revPBE predicts that rhombohedral HgSnN2 (mercury tin nitride) (R3m) (-2.4% uniaxial strain along [11-20]) has a volume of 17.5 Å³/atom.
r2SCAN meta-GGA gives trigonal Pb2ZnTe3 (lead zinc telluride) (P-3m1) a volume of 30.8 Å³/atom.
PET-OMat-S (machine-learned potential) gives monoclinic Ge2 Hf1 Nb1 Si2 (C2) (+1% uniaxial strain along [010]) a volume of 16.4 Å³/atom.
DFT (PBE) gives CaMgCuS3 (P-6) a volume of 21.0 Å³/atom.
SevenNet-l3i5 (machine-learned potential) gives CoAgSb4 (P21/c) a volume of 23.2 Å³/atom.
DFT (PBE) predicts that L1₂-ordered Pt3Ag has a volume of 15.9 Å³/atom. Measurements on it find a volume of 14.83 Å³/atom (diffraction).
DFT (PBE) gives rhombohedral Se1 Sr1 Te1 Zn1 (R3m) a volume of 28.4 Å³/atom.
MACE-MPA-0 (machine-learned potential) gives tetragonal Ge1 Hf2 O8 Si1 (I-4) (-1% biaxial strain in the (100) plane) a volume of 10.1 Å³/atom.
DFT (PBE) predicts that BaPdAgIn2 (I4mm) has a volume of 26.8 Å³/atom.
DFT (PBEsol) predicts that rock-salt BaS (Fm-3m) has a volume of 31.9 Å³/atom. In experiments on it, the volume is 32.58 Å³/atom (diffraction).
PBE+D3(BJ) gives W2Nb2Se7Te (Pm) (+3% biaxial strain in the (001) plane) a volume of 21.9 Å³/atom.
DFT (PBEsol) gives tetragonal KLaAu4O8 (potassium lanthanum gold oxide) (I-4) (-1% biaxial strain in the (001) plane) a volume of 13.8 Å³/atom.
MACE-MPA-0 (machine-learned potential) gives hexagonal Ti4CrAlN2 (titanium chromium aluminum nitride) (P-6m2) a volume of 12.8 Å³/atom.
DFT (PBE) gives B2 MgLu a volume of 25.8 Å³/atom. In experiments on it, the volume is 25.89 Å³/atom (diffraction).
DFT (PBEsol) gives Hf4ZrC5 (R-3m) (-1.5% biaxial strain in the (0001) plane) a volume of 12.1 Å³/atom.
MACE-MPA-0 (machine-learned potential) predicts that orthorhombic CdHgZnSe3 (cadmium mercury zinc selenide) (Imm2) (-0.75% uniaxial strain along [100]) has a volume of 28.1 Å³/atom.